Computed values

| formula | symmetry | system | functional | remark | volume [Å³ per atom] | expt. |
|---|---|---|---|---|---|---|
| Zn6MnV | P4/mmm, tetragonal | -0.8% isotropic strain within the (001) plane | DFT-PBEsol | doubtful | 13.0 | - |
| Sn2LaKTe6 | P4/mmm, tetragonal | - | DFT-PBEsol | - | 36.3 | - |
| Ga2NP | P-6m2, hexagonal | - | DFT (LDA) | doubtful: it relaxed to a cell whose proportions differ from the given one's by over 8% | 16.0 | - |
| Ga3Ni5 | Cmmm, orthorhombic | - | DFT-PBEsol | - | 11.4 | volume 11.92 Å³/atom (diffraction) |
| AlGaIn4P6 | Cm, monoclinic | +3% strain applied along the [100] axis | PET-MAD-S 1.6 (machine-learned potential) | - | 24.1 | - |
| GaN | P6_3/mmc, hexagonal | P63/mmc starting geometry | DFT-PBE | - | 11.7 | GaN (P63mc): volume 11.52 Å³/atom (diffraction) |
| Hf2SnZrSi2O12 | C2, monoclinic | - | DFT (LDA) | - | 19.9 | - |
| AlNiCu2 | Fm-3m, cubic | - | DFT-PBEsol | - | 11.7 | - |
| Zr2Fe2Cr2Si5 | Ibam, orthorhombic | - | DFT-PBE | - | 13.6 | - |
| CoAgYF6 | P321, trigonal | - | PBE+U | - | 15.2 | - |
| HfSi3C2Ge2 | Pm | - | DFT-PBE | - | 15.3 | - |
| In2O3 | R-3 | - | DFT-PBEsol | - | 13.4 | In2O3 (R-3c): volume 12.61 Å³/atom (diffraction) |
| CoMn | P4/mmm, tetragonal | - | MEAM (force field) | - | 11.4 | - |
| BaMnO3 | P63cm | - | MACE-MPA-0 (machine-learned potential) | - | 14.6 | volume 13.46 Å³/atom (diffraction) |
| AlYS3 | Pm-3m, cubic | under 2.5 GPa pressure | DFT-PBEsol | - | 18.7 | - |
| ordered Sn0.5625Si0.4375 | Cmm2, orthorhombic | -1.6% isotropic strain within the (001) plane | MACE-MPA-0 (machine-learned potential) | - | 27.8 | - |
| Nd2Ni2Cd | P4/mbm | - | DFT-PBE | - | 21.6 | volume 21.33 Å³/atom (diffraction) |
| TiSnTe4 | P3m1 | at 1.5 GPa | DFT (LDA) | - | 26.9 | - |
| ZrAl2BaO6 | P4/mmm, tetragonal | - | DFT-PBE | - | 10.8 | - |
| ordered Al0.75In0.25P | P-43m, cubic | -0.5% isotropic strain within the (001) plane | SevenNet-l3i5 (machine-learned potential) | - | 22.0 | - |
| ScLuO3 | R32 | - | DFT (r2SCAN) | - | 12.7 | - |
| SnIn6Au2 | P-3m1, trigonal | - | DFT-PBEsol | - | 25.3 | - |
| AlRu2Mo | Fm-3m, cubic | - | DFT-PBEsol | - | 13.9 | - |
| IrCo2Cu2Al10 | P4mm | +1% biaxial strain in the (001) plane | RPBE | - | 16.7 | - |
| M-type TaLuO4 | C2/c, monoclinic | under 5 GPa pressure | DFT (r2SCAN) | - | 11.6 | TaLuO4 (P2/c) at ambient pressure: volume 11.92 Å³/atom (diffraction) |
| tetragonal HfO2 | - | - | DFT-PBEsol | - | 10.9 | HfO2 (P21/c): volume 11.53 Å³/atom (diffraction) |
| ZrHf2Se4Te2 | P3m1, trigonal | +2% isotropic strain within the (0001) plane | rev-vdW-DF2 | - | 27.3 | - |
| Zn7SSe6 | Imm2 | - | DFT-PBEsol | - | 21.9 | - |
| W3SeO12 | P4mm | at 4 GPa | PET-OMat-S (machine-learned potential) | - | 13.7 | - |
| MoWS2Se2 | P3m1, trigonal | - | rev-vdW-DF2 | - | 19.3 | - |
| ZrIrSi2 | Pmn21 | - | PET-MAD-S 1.6 (machine-learned potential) | - | 15.4 | - |
| body-centered cubic Ru | - | - | GFN1-xTB (tight binding) | - | 15.2 | Ru (P63/mmc): volume 13.55 Å³/atom (diffraction) |